Calculated properties

Compound	Space group	System	Functional	Result	lab value
MgTiO₃ (magnesium titanium oxide)	C2/m	-	HSE06	theoretical smallest direct gap 5.641 eV	MgTiO3 (R-3): band gap = 3.7 eV (298 K)
ordered Hg₀.₇₅Zn₀.₂₅Te	Amm2	at 2 GPa	HSE06	theoretical smallest direct gap 0.491 eV	-
GaAlN2	R-3m	+1.6% uniaxial strain along [11-20]	HSE06	theoretical smallest direct gap 4.045 eV	-
sphalerite (ZnS)	-	under biaxial strain of -3% in the (111) plane, other dimensions fixed	WC	theoretical smallest direct gap 2.162 eV	unstrained ZnS (sphalerite, F-43m): band gap = 3.67 eV
SrCaBiBr (strontium calcium bismuth bromide)	R3m	-	SCAN	theoretical smallest direct gap 0.910 eV	-
Sr₂MgI₆ (strontium magnesium iodide)	C2/m	-	HSE06	theoretical smallest direct gap 4.182 eV; orientationally averaged effective hole mass (harmonic average) 0.766 m0	-
AgScTe2	P-4m2	-	B1WC	theoretical smallest direct gap 2.649 eV	-
ZnAl2O4 spinel	Fd-3m	-	HSE06	theoretical smallest direct gap 5.981 eV	-
2H-SiC	P63mc	+3% shear strain between [1-100] and [0001]	B3LYP	theoretical smallest direct gap 5.770 eV	unstrained SiC (3C, F-43m): smallest direct gap = 6.0 eV (298 K)
BiSbOS₂	P4/nmm	(001) biaxial strain, ε = +3%	TASK	theoretical smallest direct gap 0.783 eV	-
ordered CdS₀.₂₅Se₀.₂₅Te₀.₅	I-42m	-	HSE06	theoretical smallest direct gap 1.348 eV; orientationally averaged effective hole mass (harmonic average) 0.263 m0	-
BaMgF₄ (barium magnesium fluoride)	Cmc2₁	-	DD-PBE0+SOC	theoretical smallest direct gap 12.35 eV	optical gap = 9.5 eV (absorption onset from transmission and excitation spectra)
AsSeBr	P3m1	with the lattice vectors of AsSeCl	HSE06+D3(BJ)	theoretical smallest direct gap 1.395 eV	-
BaSrBiAsO6	R3	-	HSE06	theoretical smallest direct gap 3.890 eV	-
Al₄In₃P₄As₃	R3m	at 1 GPa	HSE06	theoretical smallest direct gap 1.782 eV	-
SrN₆ (strontium nitride)	Fddd	-	optPBE-vdW	theoretical smallest direct gap 3.712 eV	-
K2Ca2BiAs	P4mm	+1.5% biaxial strain in the (001) plane	LDA	theoretical smallest direct gap 0.928 eV	-
KAsF₄	C2	under biaxial strain of +1.5% in the (001) plane, other dimensions fixed	HISS	theoretical smallest direct gap 7.166 eV	-
Hf₂SnSe₆ (hafnium tin selenide)	P-3m1	(0001) biaxial strain, ε = +0.5%	N12-SX	theoretical smallest direct gap 1.835 eV	-
SrCaMgAsBi	Cmc2₁	-	HSE06	theoretical smallest direct gap 1.333 eV	-
ZnIn₃BiTe₄ (zinc indium bismuth telluride)	P1	-	PBEsol	theoretical smallest direct gap 0.521 eV	-
RbSbTe2	R-3m	-	HSE06	theoretical smallest direct gap 1.627 eV	-
CdZn3SeTe3	R3m	at 4 GPa	HSE06	theoretical smallest direct gap 2.058 eV	-
InGaSe2I2	Cm	-1.5% biaxial strain in the (010) plane	HISS	theoretical smallest direct gap 2.368 eV	-